Simulation summary

r2SCAN meta-GGA run on B11 TiAu(110) surface (P4/nmm, No. 129) finished: surface formation energy = 1.6 J m⁻²
r2SCAN meta-GGA run on AlN: AlN with 1 Ge added, and 1 Al and 2 N removed, in charge state −1, structure 6c3cfd finished: ΔE vs. initial structure = -1.72 eV
VASP (PBEsol) run on CuGaO₂ with Mg impurities at 10^17.5 cm⁻³, obtained under growth conditions of T = 1100 °C, anion share 0.8 and Cu share 1 finished: acceptor level EA = 0.452 eV
r2SCAN meta-GGA run on Na2MoO4 (Fddd) finished: mass density = 3.27 g/cm3, cohesion energy = 4.94 eV atom⁻¹; vs experiment: Na2MoO4 (cubic, H1_1 type, Fd-3m): density 3.6 g/cm³
r2SCAN meta-GGA run on Cs₃Mg(PH₂)₂(PO₄) (P1̄, No. 2) finished: mass density = 2.86 g/cm3, formation energy ΔEcp relative to the most competing phases = 13 meV atom⁻¹, cohesion energy = 3.77 eV atom⁻¹
r2SCAN+rVV10 run on UTiO₅(010) surface (P222₁, No. 17) finished: surface formation energy = 0.9 J m⁻²
r2SCAN meta-GGA run on UPoO (P4/nmm) (remark: the magnetic order is undecided) finished: maximum local magnetic moment = 1.77 μ_B, saturation magnetisation μ_0M_s = 0.32 T, spin polarization ratio at the Fermi energy (absolute value) = 70 %, energy change from FM to the most stable non-FM ordering = 0.0 meV per magnetic atom
VASP (RPBE) run on Rh₃Pt/Ru(0001) at 250 °C and 1000 Pa finished: min. ΔEex with the 2nd layer = 0.36 eV, Ea(O + H) = 1.24 eV, energy barrier for the OH + H reaction = 0.83 eV, log10(cleaning time/s) = -0.05
r2SCAN meta-GGA run on wolframite-type ScNbO₄ (P2/c, No. 13) finished: calculated bandgap = 4.0 eV; vs experiment: band gap 4.8 eV (monoclinic wolframite-type, powder, UV-vis diffuse reflectance)
GGA-PBEsol run on −1.5%-strained Pt/Co₃/Rh₁/Cu₁/Ag₁ heterostructure finished: E_strain (magnet + cap) = 2.49 J m⁻²
r2SCAN meta-GGA run on Si: the Si(001) surface with 2 As, 1 P and 1 H added, structure 9909cb finished: ΔE vs. initial structure = -5.18 eV
HSE06 hybrid DFT run on HgCd₂F₆ (Immm, No. 71) finished: calculated bandgap = 4.0 eV